Simulation summary

Within PET-MAD-S 1.6 (machine-learned potential), In2GaAl3P6 in Cm is found to have a volume of 22.1 A^3/atom. Within DFT-PBEsol, In4Al2P3Sb3 in P3m1 (+2.25% uniaxial strain along [0001]) is found to have a volume of 28.5 A^3/atom. Within RPBE, InGaAlN3 in P3m1 is found to have a volume of 13.0 A^3/atom. Within DFT-PBE, NiSi2 in Fm-3m (at 8 GPa) is found to have a volume of 12.9 A^3/atom. In experiments on NiSi2 (Fm-3m) at ambient pressure, the volume is 13.17 Å³/atom (diffraction). trigonal Te (-1.5% uniaxial strain along [11-20]) was studied in r²SCAN+D3(BJ), where its volume equals 33.9 A^3/atom. Experiment gives unstrained Te (P3121) a volume of 34.00 Å³/atom (diffraction). w-AlN (+3% biaxial strain in the (0001) plane) was studied in r²SCAN+D4, where its volume equals 10.7 A^3/atom. When unstrained AlN (P63mc) is measured, the volume is 10.43 Å³/atom (diffraction). KBiTi2O6 in P4/mmm was studied in MACE-MPA-0 (machine-learned potential), where its volume equals 12.1 A^3/atom. Within SevenNet-0 (machine-learned potential), hexagonal La2O2S (-1.2% biaxial strain in the (10-10) plane) is found to have a volume of 19.7 A^3/atom. In the lab, unstrained La2O2S (P-3m1) shows a volume of 19.70 Å³/atom (diffraction). LaScB2S6 in R-3 was studied in DFT-r2SCAN, where its volume equals 22.0 A^3/atom. Within DFT (LDA), NbSiC2 in P3m1 is found to have a volume of 12.0 A^3/atom. Al3P2As in Cm was studied in DFT-PBEsol, where its volume equals 21.2 A^3/atom. Within DFT-PBE, ZrTiN2 in P2/m is found to have a volume of 10.9 A^3/atom. PtIrSi2 in Pmn2_1 (+2% biaxial strain in the (001) plane) was studied in PET-OMat-S (machine-learned potential), where its volume equals 15.2 A^3/atom. Bi2Sb4Se2Te7 in Cm (+1.5% biaxial strain in the (100) plane) was studied in PET-MAD-S 1.6+D3(BJ) (machine-learned potential), where its volume equals 33.0 A^3/atom. Within DFT-PBE, AuInSn3 in Cc (+0.5% biaxial strain in the (100) plane) is found to have a volume of 26.3 A^3/atom. Within PW91, TiWAl in Fmm2 (-2.4% uniaxial strain along [010]) is found to have a volume of 16.0 A^3/atom.